{"formula": "Ga3Mo2Ti3H", "sg": "C2/m, monoclinic", "xc": "r2SCAN", "energy of formation [eV per atom]": -0.40}
{"formula": "2H-BaNiO3", "sg": "P63/mmc", "xc": "r2SCAN", "energy of formation [eV per atom]": -1.96}
{"formula": "IrLi3", "sg": "Fm-3m, cubic", "xc": "r2SCAN", "energy of formation [eV per atom]": 0.07}
{"formula": "CsRbPdC2", "sg": "P-3m1", "xc": "r2SCAN+rVV10", "energy of formation [eV per atom]": -0.03}
{"formula": "SbSeI", "sg": "Pnma, orthorhombic", "xc": "HSE06+D3", "energy of formation [eV per atom]": -0.35, "experiment": "formation enthalpy = -77.31 kJ/mol, or -0.2671 eV/atom (powder, 298 K, electromotive force)"}
{"formula": "ThCr2Si2-type Rh2BaAs2", "xc": "r2SCAN", "energy of formation [eV per atom]": -0.94}
{"formula": "InAgTe2", "sg": "Pmc21, orthorhombic", "xc": "PBE", "energy of formation [eV per atom]": -0.28, "experiment": "InAgTe2 (I-42d): formation enthalpy = -123 kJ/mol"}
{"formula": "GaMg2B2", "sg": "P63/mmc, hexagonal", "xc": "r2SCAN", "energy of formation [eV per atom]": -0.13}
{"formula": "AuLaSb2", "sg": "P4/nmm, tetragonal", "xc": "r2SCAN+rVV10", "energy of formation [eV per atom]": -0.67}
{"formula": "TcZr6Sb2", "sg": "P-62m, hexagonal", "xc": "PBEsol", "energy of formation [eV per atom]": -0.57}
{"formula": "Ta3Bi2S6", "sg": "P-62m, hexagonal", "xc": "r2SCAN", "energy of formation [eV per atom]": -1.02}
{"formula": "Nb2BC", "sg": "Cmcm, orthorhombic", "xc": "PBE", "energy of formation [eV per atom]": -0.67}